First-principles data

Compound & Space group & System & Theory & Result & lab value \\
\hline
hexagonal Cs-Ba-Bi compound CsBaBi & P$\bar{6}$2m, No. 189 & - & r2SCAN+rVV10 & shear modulus 9.1 GPa; modulus of elasticity in tension 23.3 GPa & - \\
triclinic Te$_8$IBr & P1, No. 1 & - & HSE06 hybrid DFT & computed band-gap energy 0.90 eV & - \\
KNpO4 & I4mm & - & r2SCAN meta-GGA & calculated density 4.77 g/cm3; cohesive energy 5.32 eV atom⁻¹ & - \\
VF2 & I41/amd & - & r2SCAN meta-GGA & maximum local magnetic moment 2.25 μB; saturation magnetisation μ_0M_s 0.00 T; energy advantage of parallel spin alignment over the best alternative arrangement -31 meV per magnetic atom & - \\
cadmium(II) sulfate & Cmcm & - & HSE06 hybrid DFT & atomic volume 13.4 A^3/atom & CdSO4 (Pmn21): volume = 12.12 Å³/atom (diffraction) \\
tetragonal silver titanium telluride (Ag$_4$TiTe$_4$) & I$\bar{4}$2m, No. 121 & - & r2SCAN+rVV10 & calculated density 6.35 g/cm3; E$_{hull}$ (compound itself excluded from the hull) 52 meV atom⁻¹; cohesive energy 3.35 eV atom⁻¹ & - \\
hexagonal cesium scandium chloride (CsScCl$_3$) & P6$_3$/mmc, No. 194 & - & HSE06 hybrid DFT & computed band-gap energy 0.93 eV & - \\
monoclinic calcium hafnium molybdenum oxide (Ca$_2$HfMoO$_6$) & P2$_1$/c, No. 14 & - & r2SCAN+U & formation enthalpy -3.18 eV atom⁻¹ & - \\
tetragonal thallium copper bromide (TlCu$_4$Br$_5$) & I$\bar{4}$, No. 82 & - & r2SCAN+rVV10 & computed smallest valence-to-conduction band separation at the same k-point 1.86 eV & - \\
monoclinic N$_3$SO$_2$F & Cc, No. 9 & - & r2SCAN+D4 & computed band-gap energy 4.93 eV & - \\
tetragonal Pr$_2$MoO$_6$ & I4$_1$/acd, No. 142 & - & r2SCAN meta-GGA & atomic volume 14.6 A^3/atom & Pr2MoO6 (I-4c2): volume = 14.28 Å³/atom (295 K, diffraction) \\
monoclinic Hf-Ga compound HfGa$_4$ & C2/m, No. 12 & no spin & GGA-PBE & formation enthalpy -0.27 eV atom⁻¹ & - \\